DFT results

## CoNiSi4 [P4/mmm], at 6 GPa
CHGNet 0.3.0 (machine-learned potential) results
volume: 12.5 Å³ per atom

## ZnO [F-43m]
r2SCAN results
volume: 11.9 Å³ per atom
lab value: ZnO (P63mc): volume 11.90 Å³/atom (298 K, diffraction)

## NiSi [Pmmn]
LDA results
volume: 11.0 Å³ per atom
lab value: NiSi (Pnma): volume 12.15 Å³/atom (diffraction)

## InGaSe2 [P4/mmm]
PBE results
volume: 23.9 Å³ per atom